* rhombohedral KBiTe₂ (R-3m): r²SCAN+rVV10 cell volume per atom 36.4 Å³/atom
* monoclinic V₇Mn₆Fe₂ (P2/m), (201) surface: r²SCAN surface energy per unit area 2.36 J m⁻²
* SrCa2N2 (P-3m1): r²SCAN magnetic moment per atom 0.00 Bohr magnetons per atom
* hexagonal SrCe₂O₄ (P6₃/mmc): r²SCAN highest magnetic moment on any atom 0.86 μ_B, spontaneous magnetization 0.00 T, energy advantage of parallel spin alignment over the best alternative arrangement -2 meV per magnetic atom
* tetragonal ordered Mg₀.₅Zn₀.₅S (I-42d): r²SCAN calculated density 3.03 g/cm³, energy relative to competing phases 27 meV/atom, E_coh per atom 3.58 eV/atom
* cubic Sr₂MgMoO₆ (Fm-3m): r²SCAN cell volume per atom 12.3 Å³/atom [experimental value: Sr2MgMoO6 (P-1): volume = 12.29 Å³/atom (diffraction)]
* tetragonal LaCo₂Al₉ (I4₁/amd): r²SCAN calculated density 4.35 g/cm³, energy relative to competing phases 31 meV/atom, E_coh per atom 4.20 eV/atom, N(E_F) 0.46 per eV per atom
* Li2Si4O9 (P21/c): r²SCAN formation energy per atom -2.88 eV/atom
* monoclinic Rb₂CdO₂ (Cm), no spin: r²SCAN calculated density 4.56 g/cm³, E_coh per atom 2.70 eV/atom
* trigonal La₇Ni₄Sb₃Te₆ (P31m): HSE06 calculated minimum direct band gap 1.34 eV, calculated E_g (with SOC) 0.66 eV
* tetragonal Ga₄RhN₅ (P-4m2): r²SCAN magnetic moment per atom 0.00 Bohr magnetons per atom
* triclinic PbO₂ (P-1): r²SCAN formation energy per atom -0.88 eV/atom [experimental value: PbO2 (P42/mnm): formation enthalpy = -276.65 kJ/mol (298 K)]
* CaLaN3 (Cm), interstitial He: r²SCAN binding energy (BE) of one additional He atom -1.36 eV, ΔV on adding one He atom 7.7 Å³, ΔM_tot of the cell on adding one He atom 0.00 μ_B
* Be6BCl3F12 (R3m): an optimally tuned hybrid calculated band gap 10.18 eV
* orthorhombic SrNb₆O₁₆ (Amm2): a search for surface states (r²SCAN) (remark: a learned potential puts a cut that couldn't be used 0.30 J/m² lower; the crystal distorts in a learned potential) surface band gap (semilocal DFT) 1.56 eV
* monoclinic NbXeF₇ (P2₁/c): a fit to the RPA's screening (on r²SCAN's bands) inverse screening length 1.31 Å⁻¹
* tetragonal LaAgPoO (P4/nmm): r²SCAN shear elastic modulus 30 GPa, Young's modulus 78 GPa
* triclinic AgIn₃Se₅ (P1), point defect Va_Ag⁰: r²SCAN+rVV10 vacancy-induced Δμ_tot 0.00 μ_B
* tetragonal AgInI₂ (I4/mcm): r²SCAN+rVV10 magnetic moment per atom 0.00 Bohr magnetons per atom
* trigonal CuZn₂RhO₄ (P-3m1): HSE06 formation energy per atom -1.17 eV/atom
* rhombohedral Pt₉Te₇ (R3m), (0001) surface, slab: large: the study of adsorption in BEEF-vdW (on RPBE's structures) BEEF-vdW ensemble standard deviation of the OH adsorption energy 0.18 eV, BEEF-vdW ensemble standard deviation of the OOH adsorption energy 0.35 eV, BEEF-vdW ensemble uncertainty in the adsorption energy difference between OH and OOH 0.18 eV
* monoclinic NbSbO₅ (Cc), point defect Va_O⁰, O-rich: HSE06 E_f 2.58 eV
* VBO4 (P3121): r²SCAN magnetic moment per atom 0.00 Bohr magnetons per atom
* monoclinic LuHf₂ZrN₅ (Cm): DD-r²SCANH with spin-orbit coupling difference between the lowest direct and fundamental band gaps (E_dir − E_g) in DD-r2SCANH 0.57 eV
* triclinic Y₆Mg₃O₂N₂Se₆F₂ (P-1): r²SCAN+rVV10 shear elastic modulus 55 GPa, Young's modulus 137 GPa
* rhombohedral Ni₁₆Si₇PoO₃₂ (R3m): r²SCAN+U K_0 201 GPa
* rhombohedral Ti₆Ru₆OsAl (R-3m), (11-23) surface: r²SCAN surface energy per unit area 3.03 J m⁻²
* tetragonal NaGaSe₂ (I-42d): r²SCAN+rVV10 calculated minimum direct band gap 2.36 eV
* triclinic KFeGe₂SiO₈ (P-1), point defect Va_O⁰, O-rich: r²SCAN+U E_f 3.43 eV
* monoclinic ordered Ga₀.₂Al₀.₈N (P2₁), (10-2) surface: r²SCAN+rVV10 surface energy per unit area 2.58 J m⁻²
* tetragonal ordered Ga₀.₅Al₀.₅Sb (I-42d): r²SCAN+rVV10 shallow-donor binding energy in the hydrogenic effective-mass approximation 17.3 meV, effective Bohr radius of a hydrogenic donor 29.9 Å, ε_static (point-charge screening) 13.4
* orthorhombic InSe (Pnnm): evGW0 calculated band gap 1.35 eV [experimental value: InSe (phase not stated): band gap = 1.3 eV (298 K, direct, bulk)]